Within PET-OMat-S (machine-learned potential), fcc iron (remark: not the ground state) is found to have a V/N of 10.3 Å^3/atom. In experiments on it, the volume is 11.89 Å³/atom (diffraction).
Within LAK, a nanosheet of Sb4Se3Te3 (uniaxial strain of +2.25% parallel to the shortest primitive vector, no Poisson relaxation) is found to have an electron affinity χ of 4.58 eV.
zinc-blende AlP (F-43m) (+1.6% biaxial strain in the (110) plane) was studied in DFT-PBE, where its direction-averaged hole mass mh (harmonic mean) equals 0.344 mₑ, its E_strained − E_unstrained equals 5.585 meV/atom and its average of the two in-plane principal stresses (tension taken as positive) equals 2.692 GPa.
aluminum monoselenide (AlSe) (I4/mcm) was studied in DFT-PBEsol (remark: without LO-TO splitting), where its highest optical phonon frequency at Γ equals 410 cm-1.
Within DFT-PBEsol, yttrium niobate (YNbO4) (I-4m2) is found to have a ΔHf of -3.18 eV/atom.
Within DFT-PBEsol, hafnium germanate (HfGeO4) (Cmmm) (-2.4% biaxial strain parallel to (010)) is found to have an a of 6.343 Å, a unit cell dimension b of 6.660 Å, a lattice constant c of 2.970 Å, a ρ_calc of 8.340 g/cm^3, an average nearest-neighbor distance of 1.894 Å and a distance from germanium to the closest atom in its first coordination shell of 1.832 Å.
MoWO6 (Pmm2) (+1% biaxial strain parallel to (010)) was studied in DFT-PBEsol, where its a equals 3.807 Å, its unit cell dimension b equals 7.471 Å, its lattice constant c equals 3.984 Å, its ρ_calc equals 5.506 g/cm^3, its average nearest-neighbor distance equals 1.822 Å and its distance from molybdenum to the closest atom in its first coordination shell equals 1.718 Å.
K2Na3F5 (R-3m) was studied in DFT-PBEsol, where its V/N equals 14.8 Å^3/atom.
AlGa3P4 (Cm) was studied in DFT-PBE, where its a equals 14.45 Å, its unit cell dimension b equals 3.887 Å, its lattice constant c equals 6.727 Å, its ρ_calc equals 3.574 g/cm^3, its average nearest-neighbor distance equals 2.382 Å and its angle β between the conventional lattice vectors a and c equals 117.7 deg.
cubic perovskite barium zirconate (input structure in space group R3m) was studied in DFT (LDA), where its energy relative to the Pm-3m phase equals 0.00 meV/atom, its νH equals 0.253, its longitudinal wave speed cL in a polycrystal equals 6.998 km/s, its speed of sound (shear waves, polycrystal) equals 4.025 km/s and its Debye temperature from elastic constants equals 548.0 K. When it is measured, the Poisson's ratio is 0.31 and the Debye temperature is 544 K (from elastic constants, ultrasonic pulse echo).
A nanosheet of antimony selenide (Sb2Se3) (biaxial in-plane strain ε = +4%) was studied in DFT-PBEsol (remark: doubtful), where its direction-averaged hole mass mh (harmonic mean) equals 0.618 mₑ.
SnSi4 (R-3m) (-2.4% biaxial strain in the (10-10) plane) was studied in DFT-PBE, where its lattice constant c equals 48.40 Å, its ρ_calc equals 3.419 g/cm^3, its average nearest-neighbor distance equals 2.378 Å, its distance from tin to the closest atom in its first coordination shell equals 2.511 Å, its distance from Sn to its farthest first-shell neighbor equals 2.573 Å and its strain along the (10-10) plane normal equals 1.397 %.
TiWTa4C6 (P3m1) was studied in DFT-PBE, where its a equals 3.139 Å, its lattice constant c equals 15.36 Å, its ρ_calc equals 13.03 g/cm^3 and its average nearest-neighbor distance equals 2.211 Å.
InAl2As3 (P3m1) (-3% biaxial strain in the (0001) plane) was studied in PBEsol0, where its theoretical minimum direct energy gap equals 2.148 eV.
TiZr2HfN4 (Imm2) was studied in vdW-DF2, where its D(E) averaged from about 0.2 eV below to about 0.2 eV above EF equals 0.302 states/eV per atom.
Ca2AuGaO4 (P4/mmm) was studied in DFT (LDA) (remark: doubtful: it includes the strain energy of another functional's geometry), where its ΔHf equals -2.04 eV/atom.
Sc4ZnCdO8 (F-43m) (lattice parameters set to CdZnIn4O8 values) was studied in RPBE, where its electron effective mass equals 0.35 mₑ.
Within TPSS, zirconium ditelluride (ZrTe2) (P-3m1) (+1% (0001) biaxial strain, out-of-plane dimension fixed) is found to have a theoretical electronic band gap of 0.00 eV.
Within SevenNet-0 (machine-learned potential), Nb2LiKO6 (R32) is found to have a softest optical mode frequency at q = 0 (negative if unstable) of -216.5 cm-1.
Within PBEsol+SOC, Ni2NbZr (Pm) (uniaxial strain ε = -3.6% along [010]) is found to have a D(E) averaged from about 0.2 eV below to about 0.2 eV above EF of 1.099 states/eV per atom and a ⟨vF⟩ of 2.139 10⁵ m/s.
Al2YLaO6 (I-42m) (uniaxial strain ε = -3% along [001]) was studied in DFT-PBEsol, where its a equals 5.314 Å, its lattice constant c equals 7.319 Å, its ρ_calc equals 6.070 g/cm^3, its average nearest-neighbor distance equals 1.974 Å, its distance from aluminum to the closest atom in its first coordination shell equals 1.830 Å and its distance from Al to its farthest first-shell neighbor equals 1.915 Å.
Within DFT-PBE, FeTiBi2O6 (Amm2) is found to have a V/N of 15.7 Å^3/atom.
Within revPBE, Ta2ZrC3 (C2/m) is found to have a D(E) averaged from about 0.4 eV below to about 0.4 eV above EF of 0.286 states/eV per atom.
AlGaN2 (P-6m2) was studied in GW (G₀W₀@PBE), where its theoretical electronic band gap equals 3.52 eV.